GeO6SiTi (space group P2), ε_biax = -3% in the (001) plane, all other strains zero by DFT-r2SCAN => mean in-plane stress (negative in compression) -7.401 GPa
VTaO4 (space group Cmmm), at 15 GPa by PW91 => DOS within ~0.2 eV of E_F 0.547 states/eV per atom, spin polarization near E_F 91.77 %, largest local magnetic moment (spin contribution) 1.697 μ_B
Cr3CBi (space group Cmcm) by DFT-PBE => net magnetization 0.00 μB/atom
Al2O3 (space group R3m) by MACE-MPA-0 (machine-learned potential) => relative energy vs. the Pna21 polymorph 77.46 meV/atom
HfS3Se3Zr2 (space group P3m1), uniaxial strain ε = -3% along [11-20] by rev-vdW-DF2 => volume per atom 23.2 Å³/atom
Ge2NiPdPt2Si2 (space group Pm), +2.25% [100]/[001] shear strain by AM05 => DOS within ~0.2 eV of E_F 0.292 states/eV per atom
Ag2GeSe6W (space group R3) by DFT-PBEsol => formation energy per atom -0.13 eV/atom
MgZnTe2 (space group R3m), at 1.5 GPa by DFT-PBEsol => ΔV/V_0 -3.386 %
Al2AsGa6P7 (space group P3m1), +0.75% equibiaxial strain in (0001) by DFT-r2SCAN => strain perpendicular to the (0001) plane -0.273 %
AsGaInSb (space group Pmm2), at 4.5 GPa by mBJ => calculated E_g (direct) 0.418 eV
HZO (HfZrO4) (space group I-4m2) by DFT-r2SCAN => calculated E_gap 4.64 eV
Al2AsCaGa (space group P3m1) by revTPSS => DOS within ~0.2 eV of E_F 0.214 states/eV per atom
CaO6Sn2Sr (space group P4/mmm) by DFT (LDA) => calculated E_gap 1.84 eV
Co4MoTi (space group P-6m2) by DFT-PBE => a 4.710 Å, c lattice constant 7.595 Å, volumetric mass density 8.640 g/cm^3, mean NN distance 2.440 Å, shortest bond length from Mo to its first coordination sphere 2.680 Å, first-shell Mo bond distance (max.) 2.896 Å
bismuth antimonide (BiSb) (space group Fm-3m) by PET-OMat-S (machine-learned potential) => formation energy per atom 0.06 eV/atom
moschelite (HgI) (space group I4/mmm) by PET-OMAD-S+D3(BJ) (machine-learned potential) => lowest zone-center optical phonon frequency (negative if imaginary) 19.44 cm^-1
AlO3Ti (space group Pm-3m), at 4 GPa by SCAN => calculated E_gap 0.00 eV
Ge6Nb5Ti5 (space group Amm2), uniaxial strain ε = +1.2% along [100] by DFT-PBEsol => DOS within ~0.4 eV of E_F 0.738 states/eV per atom, elastic strain energy 2.080 meV/atom, longitudinal stress in uniaxial tension (+) or compression (−) 3.379 GPa
Al2AsInP2 (space group Imm2) by DFT-PBEsol (remark: doubtful) => mean clamped-ion dielectric constant 9.710, static refractive index n(0) averaged over directions 3.116
chalcopyrite CuGaSe2 (space group I-42d), at 2 GPa by DFT-PBEsol => a 5.542 Å, c lattice constant 11.02 Å, volumetric mass density 5.715 g/cm^3, mean NN distance 2.381 Å, shortest bond length from Ga to its first coordination sphere 2.425 Å, first-shell Ga bond distance (max.) 2.425 Å [experiment: CuGaSe2 (I-42d) at ambient pressure: a = 5.61 Å (298 K); CuGaSe2 (chalcopyrite, I-42d) at ambient pressure: density = 5.56 g/cm³]
eta2-AlCu (space group C2/m), initial space group P-1 by EAM (force field) (remark: doubtful: it relaxed to a cell whose proportions differ from the given one's by over 8%) => volume per atom 13.4 Å³/atom [experiment: volume = 14.03 Å³/atom (diffraction)]
Ge3N8Si3 (space group Pm), uniaxial strain ε = +1% along [001] by DFT-PBEsol => volume per atom 11.6 Å³/atom
Ba2TiSnO6 (space group Fm-3m) by DFT-PBE => a 8.198 Å, volumetric mass density 6.477 g/cm^3, mean NN distance 2.187 Å, shortest bond length from Ti to its first coordination sphere 1.996 Å, first-shell Ti bond distance (max.) 1.996 Å
2H-MoTe2 (space group P63/mmc), -0.75% biaxial strain in the (0001) plane by rev-vdW-DF2 => calculated E_g (direct) 1.083 eV [experiment: unstrained MoTe2 (P63/mmc): smallest direct gap = 1.03 eV (room-temperature photoluminescence)]
MoN2Nb (space group P-3m1), -1% equibiaxial strain in (10-10) by LAK => DOS within ~0.2 eV of E_F 0.372 states/eV per atom, avg. Fermi velocity v_F 6.240 10⁵ m/s
indium(III) oxide (In2O3) (space group C2/m), +1% equibiaxial strain in (100) by PET-OMAD-S+D3(BJ) (machine-learned potential) => volume per atom 13.1 Å³/atom [experiment: unstrained In2O3 (R-3c): volume = 12.61 Å³/atom (diffraction)]
hexagonal GST124 (space group R-3m) by rVV10 => volumetric mass density 6.201 g/cm^3, mean NN distance 3.053 Å, a 4.381 Å, c lattice constant 39.95 Å, ⟨d_NN⟩ (Te site, 6-fold coordination) 3.200 Å [experiment: density = 6.467 g/cm³ (stable, layered, calculated from lattice parameters), a = 4.25, c = 41 Å (selected-area electron diffraction)]
CdCu4S8Sn2Zn (space group P-42m), +0.5% equibiaxial strain in (001) by DFT-HSE06 => calculated E_gap 1.10 eV
BiLiO7V2 (space group C2), uniaxial strain ε = +1.6% along [001] by DFT-PBEsol (remark: doubtful) => electron effective mass 1.92 m₀
Y2GeSiO7 (space group Cm) by DFT-PBEsol => volumetric mass density 4.376 g/cm^3, mean NN distance 1.783 Å, a 6.912 Å, unit cell dimension b 9.043 Å, c lattice constant 4.846 Å, β (conventional cell) 102.0 deg
NbO8W3 (space group Cmmm), uniaxial strain ε = +1.5% along [001] by DFT-PBEsol (remark: doubtful: the cells may differ in a second way, such as a distortion that only some of them made, so their differences needn't come from the stated change) => volume per atom 11.3 Å³/atom
BaO6Ru2Sn (space group P4/mmm) by SevenNet-l3i5 (machine-learned potential) => bulk modulus 168 GPa